Simulation summary

Q: What does PBE0 give for red bronze KMo3O9 (C2/m)?
A: The calculated E_g is 1.73 eV.

Q: What does DD-r2SCANH with spin-orbit coupling give for Tl4CdI6 (P4/mnc) (on the r2SCAN+rVV10 structure)?
A: The calculated E_g is 2.73 eV.
Experimentally, it has a band gap of 2.8 eV.

Task: estimate the HSEsol result for half-Heusler titanium cobalt antimonide.
Answer: K_0 175 GPa

Q: What does PBE0 give for CsGdHgSe3 (Cmcm) (remark: in its own antiferromagnetic order)?
A: The net spin moment is 0.00 Bohr magnetons per atom.

Q: What does r2SCAN+D4 give for arsenous iodide (AsI3) (R-3)?
A: The formation energy from the elements is -0.20 eV atom⁻¹.
Experiment gives it a formation enthalpy of -13.6 kcal/mol (298 K).

Task: estimate the DFT-PBEsol result for HfPtSn (F-43m).
Answer: formation energy from the elements -0.99 eV atom⁻¹

Task: estimate the optB86b-vdW result for A15 V3Si (Pm-3n).
Answer: spin magnetic moment μ_S on the vanadium atom 0.00 μB

Q: What does DFT (r2SCAN) give for B1 holmium(III) nitride?
A: The length of lattice vector a is 4.857 Å.
In experiments on it, a = 4.865 Å (powder).

Q: What does rVV10 give for orthoferrite YFO?
A: The calculated E_g is 0.48 eV.
When it is measured, the band gap is 2.58 eV (indirect, n-type).

Q: What does MS2 give for Heusler Ru2MnGa?
A: The length of lattice vector a is 5.913 Å.
Experiment gives it a = 5.992 Å (L21, 298 K).

Q: What does vdW-DF2 give for Heusler Ni2VSn (Fm-3m)?
A: The length of lattice vector a is 6.211 Å.
As measured, Ni2VSn (Fm-3m) has a = 6.04 Å (L2_1).

Q: What does DFT (r2SCAN) give for copper(I) tetrathiophosphate (Cu3PS4) (Pmn21)?
A: The calculated minimum direct band gap is 1.39 eV.